1. chalcopyrite zinc tin arsenide, (001) in-plane biaxial strain of -1%: evGW@r2SCAN calculated smallest direct gap 0.686 eV [experimental value: unstrained ZnSnAs2 (I-42d): band gap = 0.7 eV (polycrystal, thermal gap from Arrhenius slope of high-temperature conductivity)]
2. AgHI2 in I4/mcm: DFT-PBEsol lowest optical phonon at the zone centre (negative if imaginary) -59.73 cm⁻¹
3. ordered Cd0.25Hg0.75Te in I-42m, #121: DFT-PBEsol lowest optical phonon at the zone centre (negative if imaginary) 21.04 cm⁻¹
4. Nb2Mo2CN3 in Pm, #6: DFT-PBEsol bulk modulus 355 GPa
5. K3AgO2 in Ibam, #72: DFT-PBEsol mean electron mass 0.75 electron masses
6. dolomite-type Cd0.5Mg0.5CO3: DFT-PBEsol volume 10.3 Å³ per atom [experimental value: volume = 10.30 Å³/atom (diffraction)]
7. Ta3Mo5 in Amm2, #38: DFT-PBEsol resistivity at 300 K 5.5 μΩ cm
8. Fe7Pt in Im-3m, #229, in the unit cell of Fe7Ni: DFT-HSE06 calculated band gap 0.00 eV
9. ordered Mg0.5Zn0.5Pt3 in Fm-3m, #225: DFT (LDA) volume 14.5 Å³ per atom
10. In2Al2N3As in Pmm2, #25: HSE03 (remark: without LO-TO splitting) top optical phonon 615 cm⁻¹
11. CsNa2RhCl6 in R-3, #148: DFT (LDA) calculated band gap 1.81 eV
12. Bi2STeF2 in P3m1, #156: HSE06+D3 calculated smallest direct gap 1.923 eV
13. GeSi8C in R3m, #160, (10-10) in-plane biaxial strain of +0.5%: PET-OMat-S (machine-learned potential) (remark: without LO-TO splitting) top optical phonon 724 cm⁻¹
14. CrTiSi3C5 in P3m1, #156, ε_biax = +1% in the (0001) plane, all other strains zero: DFT (LDA) calculated band gap 0.00 eV
15. CoPd3 in P4/mmm, #123, (001) in-plane biaxial strain of +1%: DFT-r2SCAN lowest optical phonon at the zone centre (negative if imaginary) 97.73 cm⁻¹
16. barium nickelate in P63mc, #186, +1.6% uniaxial strain parallel to [1-100]: DFT-r2SCAN (remark: doubtful; without LO-TO splitting) top optical phonon 646 cm⁻¹
17. Ba2ZrGeO6 in Fm-3m, #225: GW (G₀W₀@r2SCAN) calculated band gap 5.78 eV
18. VPd2Pt in P4/mmm, -2.4% biaxial strain in the (100) plane: DFT-r2SCAN net moment 0.34 μB per atom
19. IrAl5 in Pmmm: DFT-HSE06 volume 15.0 Å³ per atom
20. Al4P3N in R3m, #160: DFT-PBEsol bulk modulus 98 GPa
21. PdSi2 in I4/mcm, #140: SevenNet-0 (machine-learned potential) lowest optical phonon at the zone centre (negative if imaginary) -143.9 cm⁻¹
22. Ta2VC2Si in I4mm, #107: MS0 density of states within about 0.2 eV of the Fermi level 0.338 states/eV per atom
23. Cs2Te5 in C2/m, #12: AM05 (remark: doubtful: it includes the strain energy of another functional's geometry) energy of formation -0.55 eV per atom
24. MgCdHgZnS4 in Pm: GW (G₀W₀@r2SCAN) calculated smallest direct gap 2.475 eV